Calculated properties

Crystal	Symmetry	System	Method	Remark	Result	measured
ordered Ga0.2Al0.8Sb(11-20)	R3m	8.7 Å thick layer	TPSS	doubtful: it includes the strain energy of another functional's geometry	specific surface energy 0.52 J/m2	-
Li2HCl(10-10)	R-3m	4.8 Å thick layer	r²SCAN	-	valence band maximum below the vacuum level 5.93 eV	-
Cd2PCl	P3m1	two-dimensional crystal, 3-layer-thick film	PBEsol+D3	-	energy of cleavage 0.47 J/m2	-
O3-sodium cobalt oxide	R-3m	-	PBE	-	unit-cell edge length a 2.928 Å; lattice parameter c 15.60 Å; ρ_calc 4.900 g/cm³; mean nearest-neighbour distance 2.050 Å; minimum interatomic distance 1.953 Å	a = 2.888, c = 15.599 Å (rhombohedral layered, 300 K, hexagonal setting, powder XRD)
B2NAs	P3m1	-	GFN1-xTB (tight binding)	-	largest normal-mode wavenumber at the simulation cell's Brillouin-zone center 918.3 cm^-1	-
InAlCO	P3m1	Cd_In center, 1-in-9 replacement	LDA	doubtful	density of states within about 0.4 eV of the Fermi energy 0.157 states/eV per atom	-
CdSbGaS4	C2	-	PBEsol	-	unit-cell edge length a 7.764 Å; unit cell dimension b 11.42 Å; lattice parameter c 5.489 Å; ρ_calc 4.171 g/cm³; mean nearest-neighbour distance 2.391 Å; average distance between Sb and its 4 nearest neighbours 2.652 Å	-
Ge2N2O	Cmc21	-	GLLB-SC	-	calculated Eg^dir 4.370 eV	-